At the rigid-ion Morse (force field) level, Mg2GeO4 in Cmc21 shows an atomic volume of 10 Å^3/atom. In experiments on Mg2GeO4 (Fd-3m), the volume is 10.01 Å³/atom (diffraction).
At the OFR2 level, UMn2 in Cmcm (remark: doubtful: it includes the strain energy of another functional's geometry) shows an E_f of 0.0 eV atom⁻¹.
According to LDA, TaAu2Cu in P4/mmm has a near-Fermi-level density of states (DOS, window half-width ≈ 0.2 eV) of 0.513 states/eV per atom and an average vF of 6.353 10⁵ m/s.
At the PBEsol+DMFT level, TiVMo2O6 in R3 (uniaxial strain ε = -2% along [0001]) shows a largest lasting magnetic moment of any d shell in the paramagnetic regime of 1.546 Bohr magnetons and a max. d-shell μ_inst of 2.132 Bohr magnetons.
At the r2SCAN level, ordered ZnS0.25Se0.75 in Amm2 (uniaxial strain ε = -1.5% along [010]) shows a mh* (harmonic average over directions) of 0.331 m_0, a ΔE vs. the undeformed cell of 1.487 meV/atom and a σ (uniaxial, tension positive) of -1.375 GPa.
At the HSE06 level, Co5Ni3Fe2 in Amm2 shows a net spin moment of 1.8 Bohr magnetons per atom.
According to PET-OMat-S (machine-learned potential), LiVPtZn in F-43m has a GH of 58.05 GPa, a polycrystalline Young's modulus (Hill) of 154.8 GPa, a c11 of 189.4 GPa, a c12 of 137.3 GPa, a c44 of 98.43 GPa and a Poisson's ratio (Voigt–Reuss–Hill average) of 0.333.
At the BLYP level, Ca4Ir2TiPtN4 in Fmmm shows a theoretical energy gap of 0.0 eV.
According to SCAN+rVV10, PbSe2 in Pbcn has an E_f of -0.3 eV atom⁻¹.
At the r2SCAN level, CaAgBi in P63/mmc shows a lattice constant a of 4.839 angstrom, a cell length c of 8.085 angstrom, a density of 7.229 g/cm^3 and an average nearest-neighbour interatomic distance of 3.012 angstrom.
According to mBEEF, CrAl3 in I4/mmm has a net spin moment of 0.0 Bohr magnetons per atom.
At the PBEsol level, CaSnBi2O8 in Immm shows an E_f of -1.4 eV atom⁻¹.